Computed values

[PET-OMat-S (machine-learned potential)] NbMo5 (Cmmm): volume = 16.2 Å³/atom
[HSE06] PbMnF6 (P-1), same cell size and shape as MnSnF6: magnetic moment = 0.00 μB/atom
[PBEsol] Hg6S2SeTe3 (Pmmm): density of states within about 0.4 eV of the Fermi level = 0.448 states/eV per atom
[MACE-MPA-0 (machine-learned potential)] O3-lithium chromium oxide, under uniaxial strain of -1.6% in the [0001] direction (remark: not the ground state): volume = 9.2 Å³/atom [experiment: unstrained LiCrO2 (R-3m): volume = 8.76 Å³/atom (diffraction)]
[HSE06] MoY3O6 (R-3), +3% biaxial strain parallel to (10-10), zero out-of-plane strain (remark: doubtful: a missing or small moment may come from starting with too little spin, or none): calculated smallest direct gap = 1.254 eV
[HSE06] Pt3TeSe3S2 (Cm), -4.5% biaxial strain in the (010) plane: calculated band gap = 0.00 eV
[r²SCAN] KHg2PSe4 (I222): formation energy = -0.43 eV/atom
[MS-PBEl] Ga6Au3Pd (P3m1), at 12 gigapascals: density of states within about 0.2 eV of the Fermi level = 0.269 states/eV per atom
[r²SCAN] AgBi3S5 (C2/m): hole mass (harmonic mean over directions) = 0.832 m_e
[HSE06+D3] Zr2Hf2Se7Te (Pm), under uniaxial strain of +0.75% in the [100] direction: volume = 26.6 Å³/atom
[r²SCAN] Al3Co4Cr (P4/mmm): magnetic moment = 0.45 μB/atom
[r2SCAN+D3(BJ)-ATM] C4H12F4O2Se2Sn2 (P-1), under uniaxial strain of -1.2% in the [100] direction: electron effective mass = 1.52 m_e
[r²SCAN] calcium orthostannate (Ca2SnO4) (Pbam), (001) biaxial strain, ε = -1.5%: calculated smallest direct gap = 3.491 eV [experiment: unstrained Ca2SnO4 (Pbam): band gap = 5.05 eV]
[optB88-vdW] AlRhIrMg (F-43m), (001) biaxial strain, ε = +2%: volume = 14.7 Å³/atom
[rVV10] C2H6Zn (P21/c): volume = 9.6 Å³/atom [experiment: volume = 10.61 Å³/atom (150 K, diffraction)]
[HISS] Ta2Si (I4/mcm), +1.6% uniaxial strain along [100]: calculated band gap = 0.00 eV [experiment: unstrained Ta2Si (I4/mcm): band gap = 0 eV (metallic, no gap)]
[PET-OMAD-S (machine-learned potential)] mercury sulfide (HgS) (P3121) (remark: doubtful: it includes the strain energy of another functional's geometry): formation energy = -0.07 eV/atom [experiment: formation enthalpy = -58.2 kJ/mol, or -0.302 eV/atom (298 K, red form)]
[r²SCAN] Hf2V3Rh (R-3m), +1% biaxial strain in the (0001) plane, other dimensions held: mean distance to the nearest neighbour = 2.741 Å, shortest distance from Hf to its first shell of neighbours = 3.039 Å, longest distance from Hf to its first shell of neighbours = 3.176 Å
[PET-OMat-S (machine-learned potential)] zinc cyanamide (ZnCN2) (P63/mmc) (remark: without LO-TO splitting): highest zone-center phonon = 2247 cm-1
[PBEsol] Pb2NbIrO6 (P4/mmm), P4/mmm order with 33% unlike pairs: density of states within about 0.4 eV of the Fermi level = 0.262 states/eV per atom, energy relative to the Fm-3m order = 62.60 meV/atom
[PBEsol] CuAl2Ti3 (P-3m1): formation energy = -0.23 eV/atom
[r²SCAN] RuIr2Si2 (P-3m1): bulk modulus = 253 GPa
[PBEsol] CoW3 (Fm-3m): density = 17.46 g/cm³, mean distance to the nearest neighbour = 2.662 Å, lattice constant a = 6.147 Å, mean distance from the Co site to its 8 nearest neighbours = 2.662 Å
[LDA+SOC] Pt2ZrS2Se4 (P3m1): density of states within about 0.2 eV of the Fermi level = 0.164 states/eV per atom